Simulation summary

Pt4Cd3Al in I4/mmm; PBEsol; minimum optical phonon frequency ω_min at the Γ point (imaginary modes negative): 67.18 cm^-1
C5H4N2O2 in P21/m, at 3 GPa; HISS; theoretical bandgap: 4.75 eV
La4SbAs2Te in P2/m; r2SCAN; Debye temperature derived from elastic moduli: 255.4 K
LaHgSbS in R-3m; PET-OMat-S+D3(BJ) (machine-learned potential); atomic volume: 28.1 Å^3/atom
PbBi2S4 in R-3m, -3% biaxial strain in the (0001) plane, other dimensions held; evGW@r²SCAN; theoretical bandgap: 1.13 eV
Nb4Al3Mo2 in P-3m1; PBEsol; minimum optical phonon frequency ω_min at the Γ point (imaginary modes negative): 91.89 cm^-1
Pd7Cd in Fm-3m, -2.4% biaxial strain in the (110) plane; HSE06; D(E) averaged from about 0.2 eV below to about 0.2 eV above EF: 1.024 states/eV per atom; strain energy: 12.00 meV atom⁻¹; direction-averaged in-plane stress σip (positive for tension): -5.342 GPa
ZnCd4S4Se in P1, -1% uniaxial strain along [010]; r2SCAN; strain energy: 0.492 meV atom⁻¹; uniaxial stress (tension positive): -0.540 GPa
TlMgSbBr6 in P312, at 2 GPa; SevenNet-0 (machine-learned potential); atomic volume: 32.9 Å^3/atom
Fe3CoPt4 in C2/m; MACE-MPA-0 (machine-learned potential); atomic volume: 14.0 Å^3/atom
Bi in Pnma, started as P21/m; PBEsol+D3(BJ) (remark: doubtful: the k-mesh, or the interpolation on it, may be too coarse); D(E) averaged from about 0.2 eV below to about 0.2 eV above EF: 0.446 states/eV per atom; average Fermi velocity: 6.080 10⁵ m/s
Ti3S4Te2 in P-3m1, -0.75% biaxial strain in the (0001) plane; HSE06+D3(BJ); D(E) averaged from about 0.2 eV below to about 0.2 eV above EF: 0.197 states/eV per atom
bixbyite-type Fe2O3; PBEsol+SOC (remark: doubtful); D(E) averaged from about 0.4 eV below to about 0.4 eV above EF: 0.987 states/eV per atom; highest spin magnetic moment among all atomic sites: 3.222 μB; magnitude of the largest atomic orbital magnetic moment: 0.069 μB [measured: ordered moment 4.02 μB (for Fe, 10 K, neutron powder diffraction)]
SbSO in I4/mmm; LDA; D(E) averaged from about 0.2 eV below to about 0.2 eV above EF: 0.113 states/eV per atom
alpha-Ti in P63/mmc; r²SCAN-L; theoretical bandgap: 0.00 eV [measured: band gap 0 eV (a metal, no gap)]
La2Sc2HfZrPt4 in C222; AM05; D(E) averaged from about 0.2 eV below to about 0.2 eV above EF: 0.839 states/eV per atom
Sn4FeAl2O in P-3m1; SevenNet-l3i5 (machine-learned potential); minimum optical phonon frequency ω_min at the Γ point (imaginary modes negative): -312.4 cm^-1
K2CdSnCl6 in R3; HSE06; E_f: -1.49 eV per atom
CaHgGe in P63/mmc; HSE06; D(E) averaged from about 0.2 eV below to about 0.2 eV above EF: 0.073 states/eV per atom
SrCaFePbO6 in F-43m; CHGNet 0.3.0 (machine-learned potential); atomic volume: 13.5 Å^3/atom
Pd8Te in I4/mmm; LDA; D(E) averaged from about 0.2 eV below to about 0.2 eV above EF: 1.093 states/eV per atom
C7H10O5 in P21; HSE06+D3(BJ); theoretical bandgap: 6.33 eV
Ta2O5 in C2/m, +4.5% shear strain between [001] and [010]; B3LYP; photon energy at which the absorption coefficient reaches 10 μm⁻¹: 5.527 eV; optical reflectance for 589 nm light: 9.214 %; refractive index n (λ = 589 nm): 1.872; imaginary part of the refractive index at 589 nm: 0.000; refractive index n (λ = 193 nm): 2.285; imaginary part of the refractive index at 193 nm: 0.647 [measured: unstrained Ta2O5 (phase not stated): refractive index 2.24 (single crystal, at 514.5 nm)]
WPd7 in I4/mmm, at 6 GPa; GFN1-xTB (tight binding); atomic volume: 15.2 Å^3/atom
In5AlP6 in Pm, +2.25% biaxial strain in the (010) plane, other dimensions held; PBEsol; hole effective mass (harmonic mean over directions): 0.129 m_e; strain energy: 12.12 meV atom⁻¹; direction-averaged in-plane stress σip (positive for tension): 3.385 GPa
Sb4Te3 in R-3m, -2.25% biaxial strain in the (0001) plane; r²SCAN+D3(BJ); strain energy: 7.971 meV atom⁻¹; direction-averaged in-plane stress σip (positive for tension): -1.732 GPa
InGaAl4Se6 in Cm, +3.38% shear strain between [010] and [001]; HSE06+D3; theoretical bandgap: 2.39 eV
Pt4CoCu5 in C2/m; LDA; theoretical bandgap: 0.00 eV
La3NiN3 in P4/mmm; r2SCAN; atomic volume: 17.6 Å^3/atom
SrLaAgZn in Pm, Pm order with 75% unlike pairs; HSE06; theoretical bandgap: 0.00 eV
Ti3Fe8Al in P3m1; MACE-MPA-0 (machine-learned potential); E_f: -0.28 eV per atom
Ta2ZnBr6 in C2/m; r²SCAN+D3(BJ); D(E) averaged from about 0.2 eV below to about 0.2 eV above EF: 0.254 states/eV per atom